Q: What does r²SCAN+rVV10 give for La2ReO5 (I4/m)?
A: The density is 7.56 g/cm³, the energy above competing phases is -38 meV/atom and the cohesive energy is 6.94 eV/atom.

Q: What does r²SCAN+rVV10 give for triclinic Au2ThF8 (P-1)?
A: The lattice thermal conductivity in its best direction at 300 K by the Boltzmann equation in r2SCAN is 4.31 W/(m K).

Task: estimate the Boltzmann equation in the hybrid HSE06 result for Cs2ZnZrSe4 (Fddd) (temperature: 300).
Answer: mean lattice thermal conductivity at 300 K by the Boltzmann equation in HSE06 0.458 W/(m K), lattice thermal conductivity in its worst direction at 300 K by the Boltzmann equation in HSE06 0.16 W/(m K), ratio of the best direction's lattice thermal conductivity to the worst's at 300 K by the Boltzmann equation in HSE06 6.23, mean width of the phonons, as a share of their frequency, at 300 K by the Boltzmann equation in HSE06 6.97 % and share of the lattice thermal conductivity that is tunnelling between modes at 300 K by the Boltzmann equation in HSE06 20.42 %

Task: estimate the r²SCAN+U result for olivine-type CaMnSiO4.
Answer: free path beyond which half of the heat is carried at 300 K by the Boltzmann equation in r2SCAN+U 33.7 nm and share of the heat-carrying phonons' scattering that is by four-phonon collisions at 300 K by the Boltzmann equation in r2SCAN+U 5.7 %

Q: What does r²SCAN+rVV10 give for monoclinic In2C4As2N2H16Se7 (C2/c)?
A: The density is 3.42 g/cm³, the energy above competing phases is 24 meV/atom and the cohesive energy is 3.57 eV/atom.

Task: estimate the perturbation theory (r²SCAN) result for orthorhombic NaP5 (Pnma).
Answer: electronic permittivity, as AMSET was given it 8.6

Q: What does r²SCAN+rVV10, harmonic give for cubic ordered AlSb0.75As0.25 (P-43m)?
A: The root-mean-square displacement of Sb along one axis at 298 K by r2SCAN with dispersion forces is 0.0938 Å.

Task: estimate the r2SCAN result for Zr4AlN2 (Cmcm).
Answer: density 6.29 g/cm³, energy above competing phases 52 meV/atom, cohesive energy 6.41 eV/atom and states at Fermi level 0.37 per eV per atom

Q: What does r2SCAN give for tetragonal LiPrGe (P4/nmm)?
A: The density is 5.47 g/cm³, the energy above competing phases is 20 meV/atom and the states at Fermi level is 0.26 per eV per atom.

Task: estimate the r2SCAN result for the (2 2 1) facet of cubic ordered W0.25Mo0.75 (Fm-3m).
Answer: surface energy 3.3 J/m2

Q: What does phonons at Γ and the response to a field (r²SCAN+rVV10) give for MgHgSeS (P3m1)?
A: The static permittivity, as AMSET was given it is 11.9 and the polar phonon's effective energy is 22 meV.

Experiment gives Li2CO3 (C2/c) an optical gap of 7.5 eV (roughly, between 7.1 and 7.6 eV by the onset's assumed shape, at 295 K, by reflection electron energy loss spectroscopy) and a density of 2.11 g/cm³ (monoclinic, 298 K).
Task: estimate the HSE06 result for zabuyelite (lithium carbonate) (C2/c).
Answer: calculated least direct gap 7.43 eV, density 2.09 g/cm³ and energy above competing phases -235 meV/atom

Q: What does r2SCAN give for triclinic Gd3CuO6 (P-1)?
A: The shear modulus is 59 GPa and the Young's modulus is 155 GPa.

Q: What does r2SCAN give for the (1 1 2) facet of tetragonal Hf4Se (I-42d)?
A: The surface energy is 1.5 J/m2.

Task: estimate the r2SCAN result for tetragonal Ta2Sn (I4/mmm).
Answer: ratio of the second-greatest to the greatest of the three principal plasma energies 0.88, share of sunlight that a flat surface absorbs 46 %, plasmonic quality −ε1/ε2 at 1550 nm 0.00, reflectance at 1550 nm 57 % and contrast of the reflectance between polarisations at 1550 nm 12 points

Task: estimate the r²SCAN+U result for TlMn2S4 (P2/m).
Answer: net moment 1.0 μB/atom

Q: What does r2SCAN give for trigonal Lu2O2Se (lutetium oxyselenide) (P-3m1)?
A: The volume is 16 Å³/atom.

Q: What does r2SCAN give for Mg2GeO4 (Fd-3m)?
A: The static permittivity is 8.

Q: What does PBEsol, with independent particles give for cubic NdCu4Hg (F-43m) (gap: HSE06, wavelength: 365, period: 100, width: 30, height: 150)?
A: The film's refractive index n at 365 nm is 1.91 and the film's extinction coefficient k at 365 nm is 2.51.

Q: What does r2SCAN give for the (1 1 1) facet of monoclinic HoRuSi2 (P21/m)?
A: The work function is 4.3 eV.

Q: What does r2SCAN give for CaIn7 (Fm-3m)?
A: The density is 6.70 g/cm³, the cohesive energy is 2.55 eV/atom and the states at Fermi level is 0.50 per eV per atom.

Task: estimate the r²SCAN+rVV10 result for Ac5GaTe4 (I4/m).
Answer: width of the hyperbolic range of photon energy 0.00 eV, chroma C* 2, lightness L* 58, redness a* -1, yellowness b* 1 and least plasma energy over polarisations 2.90 eV

In the lab, GaSe (P-6m2) shows a bulk modulus of 28.6 GPa (the Reuss average, which is a lower bound, from measured elastic constants).
Task: estimate the r²SCAN+D4 result for γ-gallium(II) selenide.
Answer: bulk modulus 30 GPa

In the lab, Sr2Nb2O7 (Cmc21) shows a band gap of 3.9 eV (layered perovskite).
Task: estimate the HSE06 result for orthorhombic Sr2Nb2O7 (strontium pyroniobate) (Cmc21).
Answer: calculated band gap 4.2 eV